[r2SCAN+rVV10] ordered Pb2TaTe0.5Se1.5 [R3m, #160]: volume per atom = 26 Å^3/atom
[DFT-r2SCAN] WSrLiN3 [Cc, #9]: volume per atom = 15 Å^3/atom
[DFT-r2SCAN] Zr3LuS6 [C2/m, #12]: volume per atom = 21 Å^3/atom
[r2SCAN+rVV10] In2RhLi [Fm-3m, #225]: volume per atom = 17 Å^3/atom
[DFT-r2SCAN] Ca2Ge [Pnma]: volume per atom = 28 Å^3/atom; vs measured: Ca2Ge (P63mc): volume 31.39 Å³/atom (diffraction)
[DFT-r2SCAN] CuTaB4 [P6/mmm, #191]: volume per atom = 9 Å^3/atom
[DFT-r2SCAN] Rh6LiB4 [P-6m2, #187]: volume per atom = 11 Å^3/atom
[optB86b-vdW] RhRbP [P4/nmm, #129]: volume per atom = 28 Å^3/atom